compound, symmetry, method, result, experiment
AlSb2Te2BrCl4, #15, HSE06, theoretical smallest direct gap 1.16 eV, -
MgBe4TeSe4, I-4, HSEsol, theoretical smallest direct gap 3.57 eV; theoretical band gap with SOC 3.05 eV; ρ_calc 4.32 g/cc; ΔE vs. competing phases 48 meV atom⁻¹, -
Ba2Mn2Sb2O, #194, r2SCAN, theoretical smallest direct gap 1.09 eV, -
fergusonite yttrium niobate, -, HSE06, theoretical smallest direct gap 5.38 eV, "band gap 4.1 eV (powder, absorption edge and luminescence excitation)"
Hf2N2Te, #139, HSE06, theoretical smallest direct gap 1.82 eV, -
CsAgBr3, I4/mmm, HSEsol, theoretical smallest direct gap 0.32 eV; ρ_calc 4.97 g/cc; ΔE vs. competing phases -5 meV atom⁻¹, -
BaMgF4, Cmc21, HSE06, theoretical smallest direct gap 9.33 eV, optical gap 9.5 eV (absorption onset from transmission and excitation spectra)
RbScO2, R-3m, HSE06, theoretical smallest direct gap 5.32 eV, -